vdW-DF2 run on Mg2Cd3Te5 (I-4m2, No. 119) finished: theoretical electronic band gap = 0.77 eV; vs measured: Cd0.6Mg0.4Te (alloy, F-43m): band gap = 2.35 eV (film, 5 K)
PBEsol run on Ca2IrCdC (P4/mmm, No. 123) finished: incompressibility = 82 GPa
WC run on hafnium germanate (Cmmm, No. 65) finished: average electron effective mass = 0.34 m0
optB88-vdW run on WTi5N3 (P3m1, No. 156) finished: near-Fermi-level density of states (DOS, window half-width ≈ 0.2 eV) = 0.734 states/eV per atom
r²SCAN+rVV10 run on Sn4Se3Te (R-3m, No. 166) finished: volume per atom = 28.0 Å3/atom
MACE-MPA-0 (machine-learned potential) run on AgCu3Al4 (Cmmm, No. 65) finished: incompressibility = 105 GPa
PBEsol run on Ag3NbSeTe3 (R3m) finished: formation energy = -0.25 eV per atom
r²SCAN+SOC run on AgMg2Ga (R3m) finished: mean magnitude of the group velocity on the Fermi surface = 8.894 10⁵ m/s
r2SCAN run on 2H-YCuO2, -1.6% [0001] uniaxial strain finished: mean ε_trans = 0.590 %
PET-MAD-S 1.6 (machine-learned potential) run on MgTiGa2 (P4/mmm, No. 123) finished: lowest ω_opt(Γ) (< 0 if imaginary) = 128.2 1/cm
LDA run on IrCu3 (Pm-3m, No. 221) finished: formation energy = 0.12 eV per atom
r2SCAN run on RbAgBr2 (P4/nmm, No. 129) finished: hole effective mass mh* harmonically averaged over directions = 1.071 m0
LDA run on In2GaAs3 (P3m1), on the lattice of In2GaP3 (remark: doubtful: the gap is so narrow that the bands may be crossed or inverted) finished: theoretical lowest direct band-gap energy E_dir = 0.116 eV
HSE06 run on BaCuInSn2 (Imm2), on the lattice of BaPtInSn2 finished: theoretical electronic band gap = 0.00 eV
PBEsol run on Nb2Pd (I4/mcm, No. 140) (remark: doubtful: the average over energy may be far from the value at the Fermi level itself, and can even change the other way) finished: near-Fermi-level density of states (DOS, window half-width ≈ 0.2 eV) = 1.115 states/eV per atom
r2SCAN run on Hf3Nb3Au2 (R32, No. 155) finished: formation energy = -0.27 eV per atom